## LuCeSn6 (P4/mmm)
SevenNet-0 (machine-learned potential) results
shear modulus (VRH average): 7.88 GPa
Young's modulus (Voigt–Reuss–Hill average): 22.70 GPa
C11: 73.28 GPa
C12: 52.63 GPa
C13: 61.22 GPa
C33: 64.52 GPa

## Cu3PS4 (copper thiophosphate) (Pm, #6)
DFT-PBEsol results
density of states N(E) averaged over approximately EF ± 0.4 eV: 0.357 states/eV per atom
relative energy vs. Pmn21 ordering: 112.1 meV atom⁻¹

## YAlO3 (yttrium orthoaluminate) (Imma, #74)
MACE-MPA-0 (machine-learned potential) results
remark: without LO-TO splitting
highest Γ-point phonon frequency: 743 cm⁻¹

## Ag (Im-3m)
DFT-PBEsol results
average volume per atom: 16.8 Å³/atom
measured: Ag (Fm-3m): volume = 17.05 Å³/atom (293 K, diffraction)

## LiZnAlF6 (P312, #149)
DFT (LDA) results
average electron effective mass: 0.57 m_e

## ordered Ge0.375Si0.625 (Cm, #8), +3% isotropic strain within the (100) plane
DFT (r2SCAN) results
average volume per atom: 22.9 Å³/atom

## Ta2W3C2N3 (P3m1), +0.5% biaxial strain in the (0001) plane
DFT-PBEsol results
lattice constant a: 2.922 Å
lattice parameter c: 14.19 Å
density: 15.50 g/cm^3
nearest-neighbor distance averaged over all atoms: 2.191 Å
distance from nitrogen to the closest atom in its first coordination shell: 2.179 Å
maximum first-shell bond length around nitrogen: 2.251 Å

## cubic strontium chloride, -1% isotropic strain within the (001) plane
r2SCAN+D3(BJ)-ATM results
static dielectric constant κ: 6.9
measured: unstrained SrCl2 (Fm-3m): static permittivity = 9.19 (298 K)